Crystal & Symmetry & Case & Functional & Remark & Result & measured \\
\hline
CoTi$_6$N$_4$ & Cmcm, No. 63 & - & r²SCAN+rVV10 & the magnetic order is undecided & net spin moment 0.1 Bohr magnetons per atom & - \\
RaAl(BO$_3$)F$_2$ & P$\bar{6}$2c, No. 190 & - & an optimally tuned hybrid (PBE-based, with a spin-orbit correction) & - & calculated band gap indirectness (E$_{dir}$ − E$_g$) from the optimally tuned hybrid 0.08 eV & - \\
MnCu$_3$ & Pm$\bar{3}$m, No. 221 & (111) facet & r²SCAN & - & specific surface energy 1.4 J/m^2 & - \\
BiCu3O6 & Cmmm & - & r²SCAN, with independent particles & - & extinction coefficient κ of the film at a wavelength of 248 nm 1.01; n$_{film}$(248 nm) 1.68 & - \\
Rh$_6$Sn$_4$B & P6$_3$/mmc, No. 194 & - & r²SCAN & - & net spin moment 0.0 Bohr magnetons per atom & - \\
CaAgBi & P6$_3$mc, No. 186 & - & r²SCAN+rVV10 & - & ΔH$_f$ -0.7 eV per atom & - \\
Sc$_5$TeS$_5$ & C2/m, No. 12 & - & the bands' velocities (r²SCAN, with PBEsol's spin-orbit correction) & - & plasma frequency (r2SCAN, with any SOC correction) 3.58 eV & - \\
MgTi$_4$N$_5$ & Immm, No. 71 & - & GGA-PBEsol & - & electrical resistivity at 300 K 27 uOhm cm & - \\
sanmartinite (ZnWO$_4$) & - & - & r²SCAN & - & calculated smallest valence-to-conduction band separation at the same k-point 3.34 eV & - \\
RaSc2F8 & C2/m & temperature: 300, mass of: Ra, mass: 137.3 & Boltzmann equation in r²SCAN, with Ra's mass set to 137.3 & - & Tr(κ$_{ph}$)/3 at room temperature from the phonon Boltzmann equation at the r2SCAN level, with one atomic species assigned a different mass 2.80 W m-1 K-1; lattice thermal conductivity along the most conductive direction at room temperature (BTE, r2SCAN, atomic mass of one element changed) 3.19 W m-1 K-1; r2SCAN BTE phonon thermal conductivity κ$_{ph}$ in the direction of poorest heat conduction at room temperature, with one element assigned a different mass 2.43 W m-1 K-1; lattice thermal conductivity anisotropy κ$_{max}$/κ$_{min}$ at room temperature with one element's mass changed (BTE, r2SCAN) 1.31; κ$_{lat}$ (avg., isotopically pure, 300 K, r2SCAN-BTE, mass of one element modified) 2.80 W m-1 K-1; mean relative phonon linewidth at room temperature (BTE, r2SCAN, one element's mass changed) 4.80 % & - \\
Y8Ge5Se & I-4 & - & r²SCAN & - & net spin moment 0.1 Bohr magnetons per atom & - \\
BaSr$_2$Y$_6$O$_{12}$ & P$\bar{6}$, No. 174 & - & r²SCAN & - & α$_V$/3 at room temperature (r2SCAN, full QHA) 10.2 ×10⁻⁶ K⁻¹; absolute ratio of negative- to positive-Grüneisen mode contributions to thermal expansion at room temperature, calculated with r²SCAN 0.00 % & - \\
Bi$_3$AsTe$_3$S$_3$ & R3m, No. 160 & - & HSE & - & calculated bandgap 0.4 eV & - \\
Hg$_2$NiTeO$_6$ & R$\bar{3}$, No. 148 & - & r²SCAN+U & with spin-orbit coupling & E$_{hull}$ (compound itself excluded from the hull) 43 meV atom⁻¹ & - \\
LiScSiO$_4$ & Pnma, No. 62 & - & r²SCAN, at 300 K with vibrations & - & equilibrium volume at room temperature (r2SCAN + phonons) 10.85 Å³/atom & volume 10.70 Å³/atom (diffraction) \\
Ga$_2$AlTe$_3$ & C2/m, No. 12 & - & HSE & - & calculated bandgap 1.9 eV & - \\
ordered AgAlTe$_{0.5}$S$_{1.5}$ & C2, No. 5 & - & r²SCAN & - & ρ$_{calc}$ 4.40 g cm⁻³; E$_{hull}$ (compound itself excluded from the hull) 50 meV atom⁻¹; E$_{coh}$ per atom 3.77 eV per atom & - \\
Ag4O3 & I41/amd & - & r²SCAN & the magnetic order is undecided & net spin moment 0.0 Bohr magnetons per atom & - \\
ordered CuIn$_{0.5}$Al$_{0.5}$Te$_2$ & I$\bar{4}$, No. 82 & temperature: 300 & HSE & - & component of the lattice thermal conductivity tensor along c at room temperature (DFT-HSE06, BTE) 6.68 W m-1 K-1 & - \\
Pd14GaSn & P4/mmm & - & r²SCAN & - & shear modulus of elasticity 42 GPa; Young's modulus of elasticity 117 GPa & - \\
CaRu2P2 & I4/mmm & - & r²SCAN+rVV10 & - & compression modulus 117 GPa & - \\
Sr$_2$Ni & Pnma, No. 62 & - & r²SCAN+rVV10 & - & ρ$_{calc}$ 3.57 g cm⁻³; E$_{hull}$ (compound itself excluded from the hull) 34 meV atom⁻¹; E$_{coh}$ per atom 2.91 eV per atom; N(E$_F$) 0.60 per eV per atom & - \\
Hg2WO4 & C2/c & (24-1) surface & r²SCAN+U & - & specific surface energy 0.3 J/m^2 & - \\
SrSiTeO$_6$ & P312, No. 149 & wavelength: 1064 & at 1064 nm, r²SCAN carried to HSE06's gap by Miller's rule & - & largest effective NLO coefficient among phase-matching directions at 1064 nm 2.12 pm/V; NLO FOM d²/n³ (phase-matched, 1064 nm) 0.82 pm²/V²; powder d$_{eff}$ (λ = 1064 nm) 1.634 pm/V; maximum SHG coefficient d for parallel pump and harmonic polarizations at 1064 nm 2.37 pm/V & - \\